formula  space group  system  method  remark  result  experiment
In6P3As2Sb  P-4m2, No. 115  -  GGA-PBEsol  -  c44 35.35 GPa; Poisson's ratio from the Hill-averaged bulk and shear moduli 0.298; empirical Vickers hardness estimate 4.073 GPa; polycrystalline longitudinal sound velocity 4.228 km/s; polycrystalline shear wave velocity 2.267 km/s; θD^el 248.9 K  -
Al3P2As  P3m1, No. 156  -  r²SCAN  -  softest optical mode frequency at q = 0 (negative if unstable) 83.93 cm-1; average high-frequency dielectric constant 7.602  -
zincblende gallium mononitride  -  at 4.5 GPa  Stillinger-Weber (force field)  without LO-TO splitting  maximum zone-center phonon frequency (no LO-TO splitting) 883 cm-1  GaN (F-43m) at ambient pressure: highest zone-centre phonon 552 cm⁻¹
TaWSi2C4  P3m1, No. 156  biaxial ε∥ = -0.8%, (0001) plane  GGA-PBE  -  electronic density of states near the Fermi level (within about 0.2 eV) 0.416 states/eV per atom; E_strained − E_unstrained 2.047 meV/atom; average in-plane stress (tensile positive) -3.248 GPa  -
NbZr3O8  I4/mmm, No. 139  -  MACE-MPA-0 (machine-learned potential)  -  bulk modulus K 237 GPa  -
NiPt5GeSi5  Pm, No. 6  -  r²SCAN  -  electronic density of states near the Fermi level (within about 0.4 eV) 0.202 states/eV per atom  -
Si2GeSn  P3m1, No. 156  -1.5% [11-20] uniaxial strain  PET-OMat-S (machine-learned potential)  -  V/N 24.6 Å³ per atom  -
aluminium thiophosphate  I222, No. 23  biaxial ε∥ = +0.8%, (001) plane  MACE-MPA-0+D3(BJ) (machine-learned potential)  doubtful: it relaxed to a cell whose proportions differ from the given one's by over 8%  E_strained − E_unstrained 0.598 meV/atom; average in-plane stress (tensile positive) 0.493 GPa  -
BaAg2ZrTe4  Cmm2, No. 35  at 4 GPa  GGA-PBEsol  -  theoretical electronic band gap 0.68 eV  -
CaTaSbO6  F-43m  -  GGA-PBEsol  doubtful  orientationally averaged effective hole mass (harmonic average) 1.408 m₀  -
moganite (silicon(IV) oxide)  -  +2% [001] uniaxial strain  GGA-PBEsol  -  E_strained − E_unstrained 0.488 meV/atom; uniaxial stress (tension positive) 1.028 GPa  -
TaW2B6  P6/mmm, No. 191  -  GGA-PBEsol  -  theoretical electronic band gap 0.00 eV  -
rutile vanadium(IV) oxide  P42/mnm, No. 136  -  CHGNet 0.3.0 (machine-learned potential)  doubtful: it relaxed to a cell whose proportions differ from the given one's by over 8%  V/N 10.3 Å³ per atom  volume 9.77 Å³/atom (diffraction)
La2PbSnO6  R-3  -1% biaxial strain in the (0001) plane  HSE06  -  theoretical electronic band gap 3.45 eV  -
InGa2AlSb4  R3m, No. 160  -3% [11-20] uniaxial strain  LDA  -  V/N 28.9 Å³ per atom  -
CaAl2ZrO6  R32  at 4.5 GPa  GGA-PBE  -  orientationally averaged effective hole mass (harmonic average) 0.972 m₀  -
CdZn3S2Se2  P3m1, No. 156  biaxial ε∥ = -1.2%, (0001) plane  GGA-PBE  doubtful  average high-frequency dielectric constant 6.977; directionally averaged long-wavelength refractive index 2.642  -
Pt2Si3  P63/mmc, No. 194  biaxial ε∥ = +1.6%, (0001) plane  MACE-MPA-0 (machine-learned potential)  -  E_strained − E_unstrained 6.826 meV/atom; average in-plane stress (tensile positive) 4.180 GPa  -
Ga4P3As  Amm2, No. 38  -  MACE-MPA-0+D3(BJ) (machine-learned potential)  -  polycrystalline shear modulus in the Voigt-Reuss-Hill approximation 41.12 GPa; E_Hill 105.9 GPa; Poisson's ratio from the Hill-averaged bulk and shear moduli 0.288; empirical Vickers hardness estimate 6.209 GPa; polycrystalline longitudinal sound velocity 5.573 km/s; polycrystalline shear wave velocity 3.042 km/s  -
Mg2Cd2SeTe3  Amm2, No. 38  +2% strain along the [001] axis, no transverse cell relaxation  r²SCAN  -  theoretical minimum direct band gap 1.550 eV  -
BaTi2Sb2S  P4/mmm, No. 123  +1.6% [001] uniaxial strain  GGA-PBEsol  -  electronic density of states near the Fermi level (within about 0.2 eV) 0.955 states/eV per atom; spin polarisation near the Fermi level 28.18 %; maximum local spin moment 0.492 μ_B; E_strained − E_unstrained 1.431 meV/atom; uniaxial stress (tension positive) 1.064 GPa  -
TiSi3C4  P3m1, No. 156  -  MACE-MPA-0 (machine-learned potential)  without LO-TO splitting  maximum zone-center phonon frequency (no LO-TO splitting) 785 cm-1  -
KLaZr2O6  P4/mmm, No. 123  -  MACE-MPA-0 (machine-learned potential)  -  bulk modulus K 164 GPa  -
δ-tungsten mononitride  P-6m2, No. 187  -  AM05  -  V/N 10.1 Å³ per atom  volume 10.23 Å³/atom (diffraction)
CsKH6PbO6  R3, No. 146  -  SevenNet-0 (machine-learned potential)  without LO-TO splitting  maximum zone-center phonon frequency (no LO-TO splitting) 3389 cm-1  -
Pb4SSeTe2  P3m1, No. 156  -  r²SCAN  -  electron band mass 1.03 m₀  -
SrZrO2Se  P4/mmm, No. 123  -  MACE-MPA-0 (machine-learned potential)  -  c44 26.76 GPa; Poisson's ratio from the Hill-averaged bulk and shear moduli 0.281; polycrystalline longitudinal sound velocity 5.810 km/s; polycrystalline shear wave velocity 3.206 km/s; θD^el 395.2 K  -
Cs2Zn3N2S  P6/mmm  -  revPBE  -  electron band mass 0.29 m₀  -
ZrTiN2  P4/mmm, No. 123  at 3 GPa  PET-OMAD-S (machine-learned potential)  without LO-TO splitting  maximum zone-center phonon frequency (no LO-TO splitting) 590 cm-1  -
ST12 germanium  -  -0.75% [110] uniaxial strain  MACE-MPA-0 (machine-learned potential)  -  E_strained − E_unstrained 0.339 meV/atom; uniaxial stress (tension positive) -0.653 GPa  -
YScGaN3  Imm2, No. 44  -  GLLB-SC  -  electron band mass 0.43 m₀  -
CsCoCl3  P63/mmc  -  GGA-PBE  -  electronic density of states near the Fermi level (within about 0.2 eV) 0.755 states/eV per atom; spin polarisation near the Fermi level -99.91 %  -